{"formula": "VRh2Ga", "sg": "I4/mmm", "xc": "TPSS", "average DOS within approximately ±0.2 eV of the Fermi level [states/eV per atom]": 0.806, "avg. Fermi velocity v_F [10⁵ m/s]": 2.496, "spin polarization near the Fermi level [%]": 50.74, "largest local spin magnetic moment μ_spin [μB]": 0.378}
{"formula": "Hf2V3Co", "sg": "R-3m", "xc": "LDA", "average DOS within approximately ±0.2 eV of the Fermi level [states/eV per atom]": 0.843}
{"formula": "Ni5Co2Sn", "sg": "I4/mmm", "case": "at 5 gigapascals", "xc": "r²SCAN", "average DOS within approximately ±0.2 eV of the Fermi level [states/eV per atom]": 0.766, "spin polarization near the Fermi level [%]": -54.93, "largest local spin magnetic moment μ_spin [μB]": 2.011}
{"formula": "L10 NiPt", "sg": "P4/mmm", "case": "+1.5% shear strain between [001] and [100]", "xc": "v2-sregTM", "average DOS within approximately ±0.2 eV of the Fermi level [states/eV per atom]": 1.054, "avg. Fermi velocity v_F [10⁵ m/s]": 3.936, "spin polarization near the Fermi level [%]": -54.81, "largest local spin magnetic moment μ_spin [μB]": 0.797, "experiment": "unstrained Ni0.5Pt0.5 (alloy, Fm-3m): ordered moment 0.28 μB (for Ni, magnetic diffuse neutron scattering)"}
{"formula": "Hf2Si", "sg": "I4/mcm", "xc": "OFR2", "average DOS within approximately ±0.2 eV of the Fermi level [states/eV per atom]": 0.382}
{"formula": "Au2CuSn4", "sg": "C2/m", "xc": "LDA", "average DOS within approximately ±0.2 eV of the Fermi level [states/eV per atom]": 0.345}
{"formula": "Pd2SSe", "sg": "P-4m2", "xc": "LDA", "average DOS within approximately ±0.2 eV of the Fermi level [states/eV per atom]": 0.325, "avg. Fermi velocity v_F [10⁵ m/s]": 2.116}
{"formula": "Ta4SnC2As", "sg": "P-6m2", "case": "+0.8% biaxial strain in the (0001) plane", "xc": "r2SCAN-L", "average DOS within approximately ±0.2 eV of the Fermi level [states/eV per atom]": 0.365}